Computed values

Task: estimate the DFT-PBEsol result for TaNb2Co6Cu3 (Immm).
Answer: bulk modulus 236 GPa

Task: estimate the r2SCAN+D3(BJ)-ATM result for 2H-YCuO2 (+0.8% uniaxial strain along [0001]).
Answer: energy relative to the unstrained cell 0.677 meV/atom and uniaxial stress, positive in tension 1.794 GPa

Q: What does PET-OMat-S (machine-learned potential) give for NaLiZnPbSe4 (Pc)?
A: The shear modulus (Hill average) is 9.99 GPa, the Young's modulus (Hill average) is 26.66 GPa, the Poisson's ratio (Hill average) is 0.334, the longitudinal speed of sound in a polycrystal is 3.001 km/s, the transverse speed of sound in a polycrystal is 1.497 km/s and the elastic Debye temperature is 163.1 K.

Q: What does PBEsol+D3(BJ) give for HgGaAlTe3Se (P1)?
A: The calculated band gap is 0.88 eV.

Task: estimate the DFT-HSE06 result for BaLu2O4 (Cmcm) (remark: without LO-TO splitting).
Answer: top optical phonon 595 cm⁻¹

Measurements on Fe3Ge (Fm-3m) find a saturation moment per atom of 1.323 μB (saturation magnetisation).
Task: estimate the DFT-PBEsol result for D03 Fe3Ge.
Answer: net moment 1.28 μB per atom

Task: estimate the DFT (LDA) result for In2SnSe (I-42d).
Answer: energy of formation -0.20 eV per atom

Task: estimate the DFT-HSE06 result for SrAgO2 (P4/mmm) (-0.8% uniaxial strain along [001]) (remark: without LO-TO splitting).
Answer: top optical phonon 555 cm⁻¹